Simulation summary

## trigonal Ba₅K₂S₂ (No. 164)
r2SCAN+rVV10 results
crystallographic density D_x: 2.89 g/cc
decomposition energy ΔE_d (compound minus competing phases): 43 meV per atom
cohesive energy per atom: 3.17 eV/atom
DOS(E_F): 0.52 per eV per atom

## RbKPdTeO5 (P-1)
HSE06 results
calculated direct band gap: 3.63 eV

## monoclinic SnK₃Cl₅ (No. 14)
r2SCAN results
G: 6 GPa
E: 17 GPa

## orthorhombic ScCsF₄ (No. 40)
HSE06 results
calculated E_gap: 8.9 eV

## ScHf2Ti6N11 (C2/m)
r2SCAN results
V/N: 11 A^3/atom

## cubic PtYSb (No. 216)
r2SCAN results
calculated direct band gap: 0.46 eV
calculated energy gap including spin-orbit interaction: 0.25 eV
expt.: band gap 0.16 eV (high-temperature resistivity)

## Sn2WO5 (P21/c)
r2SCAN+rVV10 results
V/N: 16 A^3/atom

## rhombohedral VBeLiO₄ (No. 146)
r2SCAN results
calculated direct band gap: 3.88 eV

## tetragonal VInHg₄Rb₈Si₂Te₁₆ (No. 111)
r2SCAN+rVV10 results
net magnetic moment μ: 0.0 μ_B/atom

## orthorhombic VS (No. 59)
r2SCAN results
average surface energy γ_avg of the Wulff particle: 0.80 J/m^2
flatness of the equilibrium crystal shape: 1.06
Wulff shape elongation: 1.05
energy of formation for a particle 5 nanometres in size: -1.091 eV/atom

## orthorhombic Pd₄₃Se₆ (No. 35)
r2SCAN+rVV10 results
formation energy: -0.1 eV/atom

## tetragonal SnNb₂Ta (No. 129)
r2SCAN+rVV10 results
V/N: 19 A^3/atom

## orthorhombic PdKCs (No. 62)
r2SCAN results
G: 5 GPa
E: 14 GPa

## orthorhombic Nb₁₂Ba₄O₁₉ (No. 47)
r2SCAN results
bulk modulus K: 195 GPa

## α-MoMnO₄ (No. 12)
r2SCAN+U results
V/N: 14 A^3/atom
expt.: volume 14.23 Å³/atom (diffraction)

## trigonal Sb₂Te (No. 164)
r2SCAN+D4 results
formation energy: 0.0 eV/atom

## orthorhombic HfRbAsS (No. 59)
r2SCAN results
V/N: 31 A^3/atom

## orthorhombic ordered ZnIBr₀.₅Cl₀.₅ (No. 36)
HSE06 results
calculated direct band gap: 3.20 eV
calculated energy gap including spin-orbit interaction: 3.17 eV
crystallographic density D_x: 3.76 g/cc
decomposition energy ΔE_d (compound minus competing phases): 34 meV per atom

## orthorhombic NbCa₂Na₃O₆ (No. 70), V_Nb×, Nb-rich chemical potentials
r2SCAN results
formation energy E_f: 16.7 eV

## cubic GaTaLi₂ (No. 216)
r2SCAN results
bulk modulus K: 79 GPa

## orthorhombic Lu₂ThC₅N₁₀ (No. 47)
r2SCAN results
bulk modulus K: 94 GPa

## Sc10Ge6N (P-31m)
r2SCAN results
formation energy: -1.1 eV/atom

## monoclinic LiBiO₄H₂ (No. 6)
r2SCAN+rVV10 results
formation energy: -1.2 eV/atom

## tetragonal GaTiSb (No. 129)
r2SCAN results
G: 49 GPa
E: 126 GPa

## tetragonal BeZnO₂ (No. 122)
r2SCAN results
calculated E_gap: 3.3 eV

## orthorhombic Li₂SiTe₃ (No. 36)
the study of doping limits (r2SCAN, against HSE06's band edges) results
n-type Fermi-level pinning position below the conduction band edge: 0.58 eV

## triclinic Ba₃HSi₅B₇O₂₄ (No. 1)
r2SCAN results
crystallographic density D_x: 3.60 g/cc
decomposition energy ΔE_d (compound minus competing phases): 43 meV per atom
cohesive energy per atom: 6.40 eV/atom

## alpha-Mg₂SiO₄
r2SCAN+U, scaled to measurement results
E_em(Mn²⁺) from r²SCAN+U: 1.92 eV

## rhombohedral Sc₃CsS₄ (No. 166)
r2SCAN+rVV10 results
V/N: 21 A^3/atom

## CuPtS2 (P2/m)
r2SCAN results
net magnetic moment μ: 0.0 μ_B/atom

## cubic RuKO₃ (No. 221)
r2SCAN results
G: 115 GPa
E: 288 GPa

## orthorhombic Al₂CdSiP₄ (No. 31), Ag_Cd
r2SCAN+rVV10, against HSE06's band edges results
silver acceptor ionization energy: 0.53 eV
deepest defect transition level, from the nearer of the VBM and CBM: 0.53 eV